Calculated properties

zinc indium scandium oxide Zn₃InScO₆ [R3m, rhombohedral] by MACE-MPA-0+D3(BJ) (machine-learned potential) → enthalpy of formation -2.02 eV per atom
GeSi₅C₆ [P3m1, trigonal], fixed SnSi₅C₆ cell by GGA-PBEsol → calculated direct band gap 2.973 eV
Ga2PAs [R3m] by PBE+D3 → cell volume per atom 21.8 Å^3/atom
Sc₂PCl [Fmmm, orthorhombic], external pressure of 9 GPa by GGA-PBEsol → DOS near E_F (about ±0.2 eV) 0.551 states/eV per atom
ordered Na₀.₅Li₂.₅P [P3m1, trigonal] by GGA-PBEsol → density 1.544 g/cm3, mean nearest-neighbour (NN) spacing 2.528 Å, cell length a 4.301 Å, lattice parameter c 8.030 Å, mean distance d_avg of the 11 nearest atoms from the P site 2.702 Å
intermetallic Pt₂AgIn [P4/mmm, tetragonal] by MACE-MPA-0 (machine-learned potential) → lowest q = 0 optical phonon frequency ν_opt (minus sign if imaginary) 79.59 1/cm
Ge₂BiSb₃Te₈ [Cm, monoclinic] by GGA-PBEsol → cell length a 13.39 Å, cell length b 6.021 Å, lattice parameter c 12.21 Å, density 6.471 g/cm3, mean nearest-neighbour (NN) spacing 2.828 Å, angle β between the conventional lattice vectors a and c 114.8 deg
HgPNI₂ [Amm2, orthorhombic], external pressure of 3 GPa by rev-vdW-DF2 → cell volume per atom 26.5 Å^3/atom
rutile SnO₂, under biaxial strain of -2% in the (001) plane by SevenNet-l3i5 (machine-learned potential) → lowest q = 0 optical phonon frequency ν_opt (minus sign if imaginary) 89.41 1/cm
bismuth telluride Bi₂Te₃ [R-3m, rhombohedral], under biaxial strain of +1.5% in the (0001) plane by GFN1-xTB (tight binding) → cell volume per atom 30.5 Å^3/atom; vs experiment: unstrained Bi2Te3 (R-3m): volume 33.87 Å³/atom (diffraction)
lead titanium tin oxide Pb₂TiSnO₆ [I4mm, tetragonal], under biaxial strain of +1.6% in the (001) plane by HSEsol → calculated direct band gap 3.498 eV
NaPO₃ [R-3c, rhombohedral], under biaxial strain of +1.5% in the (0001) plane by r²SCAN → cell length a 5.419 Å, lattice parameter c 15.95 Å, density 2.505 g/cm3, mean nearest-neighbour (NN) spacing 1.662 Å, distance from phosphorus to the closest atom in its first coordination shell 1.480 Å, d_max from P to its first coordination shell 1.480 Å; vs experiment: unstrained NaPO3 (Pnma): density 2.49 g/cm³ (anhydrous)
MgAuGa [P-62m], +2% biaxial strain in the (11-20) plane, other dimensions held by r²SCAN (remark: doubtful) → strain energy 8.140 meV/atom
intermetallic NiAl₂ [P-3m1, trigonal] by GGA-PBE → cell volume per atom 13.9 Å^3/atom
MgZn₅Se₃Te₃ [P3m1, trigonal] by GGA-PBEsol → reciprocal of the direction-averaged inverse hole effective mass 0.241 mₑ, Voigt–Reuss–Hill shear modulus 21.86 GPa, polycrystalline Young's modulus (Hill) 57.65 GPa, second-order elastic constant C11 85.39 GPa, second-order elastic constant C12 40.21 GPa
ordered Ge₀.₉Si₀.₁ [I-4m2, tetragonal], +2.25% shear, axes [100] and [001] by PBE+D3(BJ) (remark: without LO-TO splitting) → top zone-centre optical mode 386 1/cm
ZrMo₃Se₃Te₅ [Pm, monoclinic], under biaxial strain of +0.75% in the (001) plane by r²SCAN → DOS near E_F (about ±0.4 eV) 0.429 states/eV per atom
strontium titanium niobium oxide Sr₂TiNbO₆ [P4/mmm, tetragonal] by TPSS → DOS near E_F (about ±0.2 eV) 0.195 states/eV per atom
tantalum tungsten sulfide TaW₃S₈ [Cm, monoclinic] by GGA-PBE (remark: doubtful) → DOS near E_F (about ±0.4 eV) 0.228 states/eV per atom
CuInPI [I2₁2₁2₁, orthorhombic] by PET-OMat-S (machine-learned potential) → cell volume per atom 27.8 Å^3/atom
CaCdS2O8 [Amm2], +1.2% uniaxial strain along [100] by GGA-PBEsol → cell length a 7.012 Å, cell length b 6.900 Å, lattice parameter c 6.186 Å, density 3.824 g/cm3, mean nearest-neighbour (NN) spacing 1.628 Å, distance from oxygen to the closest atom in its first coordination shell 1.482 Å
MnCoNi6 [P4/mmm] by r²SCAN (remark: doubtful: it includes the strain energy of another functional's geometry) → enthalpy of formation -0.10 eV per atom
ordered Ta₀.₅Nb₀.₅C [P-6m2, hexagonal] by GGA-PBE → cell volume per atom 13.2 Å^3/atom
alpha-Zr [P6₃/mmc, hexagonal] by GGA-PBEsol → second-order elastic constant C13 72.62 GPa, second-order elastic constant C33 172.6 GPa, second-order elastic constant C44 22.37 GPa, Poisson's ratio ν_H in the Hill approximation 0.356, longitudinal sound speed in the polycrystalline material 4.570 km/s, polycrystalline transverse sound velocity 2.161 km/s; vs experiment: C13 65.3 GPa (single crystal, ultrasonic), C33 171.6 GPa (α, single crystal, 73 K), C44 33.4 GPa (single crystal), Poisson's ratio 0.35 (α), longitudinal speed of sound 4650 m/s, or 4.65 km/s (hexagonal, 298 K), transverse speed of sound 2.36 km/s
AsF₅ [I4/m, tetragonal], (001) plane strained biaxially by +1%, remaining dimensions unchanged by rev-vdW-DF2 → calculated direct band gap 3.506 eV
intermetallic LiRuCd₂ [Fm-3m, cubic] by PET-OMAD-S (machine-learned potential) (remark: without LO-TO splitting) → top zone-centre optical mode 337 1/cm
ordered Zr₀.₅Ti₀.₅N [R-3m, rhombohedral] by LDA → cell volume per atom 10.3 Å^3/atom
Ag₆Cl₅I [Cmmm, orthorhombic] by PBE+D3(BJ) → calculated bandgap energy 0.67 eV
magnesium lanthanum tantalum oxide Mg₂LaTaO₆ [R-3, rhombohedral] by GGA-PBE (remark: doubtful) → effective mass of electrons 1.57 mₑ
Fe₄WTeO₁₂ [Cmmm, orthorhombic] by GGA-PBEsol → total magnetic moment per atom 0.26 μ_B/atom
HfNb3Si4 [Pmm2] by PET-OMAD-S (machine-learned potential) → compression modulus 156 GPa
zinc copper indium oxide ZnCuIn₄O₈ [F-43m, cubic] by MACE-MPA-0 (machine-learned potential) (remark: without LO-TO splitting) → top zone-centre optical mode 551 1/cm